Formula; Space group; System; Method; Remark; Result; observed
W2MoVS8; Pmm2; uniaxial strain ε = -2% along [001]; PBE+D3(BJ); -; "a 3.164 Å; b 11.91 Å; length of lattice vector c 5.354 Å; D_calc 6.343 g/cc; nearest-neighbor distance averaged over all atoms 2.367 Å; distance from molybdenum to the closest atom in its first coordination shell 2.369 Å"; -
geikielite (magnesium titanate); -; constrained to the MgGeO3 lattice; HSEsol; -; computed bandgap 5.3 eV; unstrained MgTiO3 (geikielite, R-3): band gap = 3.7 eV
PbSnH8; Amm2; -; LDA; doubtful: it relaxed to a cell whose proportions differ from the given one's by over 8%; mean atomic volume 10 Å3/atom; -
zinc blende vanadium nitride; -; -; MS2; -; E_f -0.8 eV atom⁻¹; VN (Fm-3m): formation enthalpy = -217.1 kJ/mol, or -1.125 eV/atom (298.15 K)
Co3TiSi8; Cmmm; external pressure of 4 GPa; PET-OMAD-S (machine-learned potential); -; mean atomic volume 13 Å3/atom; -
CoNiB; Fmmm; -; LDA; doubtful: it includes the strain energy of another functional's geometry; E_f -0.4 eV atom⁻¹; -
Ni3O4; Fd-3m; +3.6% shear strain between [001] and [110]; PBEsol; -; "nearest-neighbor distance averaged over all atoms 1.889 Å; distance from oxygen to the closest atom in its first coordination shell 1.871 Å; longest O–neighbour distance in the first coordination sphere 1.932 Å"; -
TiTaGeSi3; C2; external pressure of 3 GPa; PBEsol; -; "a 4.791 Å; b 8.262 Å; length of lattice vector c 4.923 Å; D_calc 7.519 g/cc; nearest-neighbor distance averaged over all atoms 2.543 Å; distance from tantalum to the closest atom in its first coordination shell 2.577 Å"; -
cubic lanthanum cobaltite; Pm-3m; external pressure of 10 GPa; r²SCAN; -; mean atomic volume 10 Å3/atom; LaCoO3 (Pm-3m) at ambient pressure: volume = 11.15 Å³/atom (diffraction)
cubic perovskite lead metastannate; Pm-3m; -; PBE; -; E_f -1.3 eV atom⁻¹; -
CdZn3S4; P3m1; +3% isotropic strain within the (0001) plane; mBJ; -; hole effective mass (harmonic mean over directions) 0.938 m_e; -
zinc blende cadmium oxide; -; -1.5% isotropic strain within the (001) plane; PET-OMat-S (machine-learned potential); -; "energy difference ΔE with respect to the unstrained lattice 1.260 meV atom⁻¹; ⟨σ∥⟩ (tension positive) -0.822 GPa"; -
ScRuP; P-62m; -; r²SCAN; doubtful: it includes the strain energy of another functional's geometry; E_f -1.3 eV atom⁻¹; -
RuGeO4; Cmmm; -; SevenNet-l3i5 (machine-learned potential); -; mean atomic volume 10 Å3/atom; -
ZrTiGe2; Pmn2_1; -; PET-OMat-S (machine-learned potential); -; E_f -0.7 eV atom⁻¹; -
Al3PAs2; P3m1; -; MACE-MPA-0 (machine-learned potential); -; "stiffness matrix element C44 33.07 GPa; Poisson's ratio νH in the Hill approximation 0.314; Vickers hardness (empirical model) 5.620 GPa; speed of sound (longitudinal, polycrystalline) 6.518 km s⁻¹; aggregate shear-wave velocity VS 3.394 km s⁻¹; Debye temperature from elastic constants 401.0 K"; -
VTaC2; R-3m; +1% isotropic strain within the (0001) plane; PBE; -; mean atomic volume 10 Å3/atom; -
Ba2Ta2O7; Fd-3m; -; revPBE; -; effective mass of electrons 0.80 m_e; -
Ge2BiSb3Te8; Pm; +2.25% shear strain between [100] and [010]; r²SCAN; -; "energy difference ΔE with respect to the unstrained lattice 0.712 meV atom⁻¹; shear stress component 0.394 GPa"; -
CsGdZnSe3; Cmcm; -; PBE+U; -; "a 4.227 Å; b 16.28 Å; length of lattice vector c 11.14 Å"; a = 4.168 Å (153 K, on the paper's own axes)
NbP; F-43m; -; PET-OMat-S (machine-learned potential); -; E_f -0.1 eV atom⁻¹; -
PbHfN2; P4/nmm; constrained to the PbTiN2 lattice; vdW-DF; -; hole effective mass (harmonic mean over directions) 0.253 m_e; -
Fe2NiF6; P4_2/mnm; -; PBE+U; -; net spin moment 0.0 Bohr magnetons per atom; -
PdAuIn8; C222; -; vdW-DF-C09; -; E_f -0.1 eV atom⁻¹; -
K3BiNb2O9; P4mm; +1.2% isotropic strain within the (001) plane; PBE; -; "a 4.150 Å; length of lattice vector c 12.31 Å; D_calc 5.139 g/cc; nearest-neighbor distance averaged over all atoms 2.198 Å; distance from niobium to the closest atom in its first coordination shell 1.938 Å; longest Nb–neighbour distance in the first coordination sphere 2.075 Å"; -
hafnium titanate (HfTiO4); P-42_1m; -; PBEsol; -; mean atomic volume 11 Å3/atom; -
Li2MgPb; P63/mmc; -; PET-OMat-S (machine-learned potential); without LO-TO splitting; highest Γ-point phonon frequency 345 cm⁻¹; -
zinc metasilicate (ZnSiO3); Cm; uniaxial strain ε = +1% along [001]; PBE+D3; doubtful; hole effective mass (harmonic mean over directions) 1.444 m_e; -
GaAlAs2; P-4m2; -1.5% isotropic strain within the (001) plane; HSE06@PBE; -; computed smallest valence-to-conduction band gap at the same k-point 2.044 eV; -
C; R-3m; -1% biaxial strain in the (0001) plane; LDA; -; "energy difference ΔE with respect to the unstrained lattice 7.323 meV atom⁻¹; ⟨σ∥⟩ (tension positive) -13.32 GPa"; -
tiemannite (mercury selenide); -; +2.4% biaxial (001) strain at constant perpendicular cell length; Stillinger-Weber (force field); -; "energy difference ΔE with respect to the unstrained lattice 10.96 meV atom⁻¹; ⟨σ∥⟩ (tension positive) 2.489 GPa"; -
NbMoN2; Cm; +2% isotropic strain within the (001) plane; revPBE; -; density of states within about 0.4 eV of the Fermi energy 0.391 states/eV per atom; -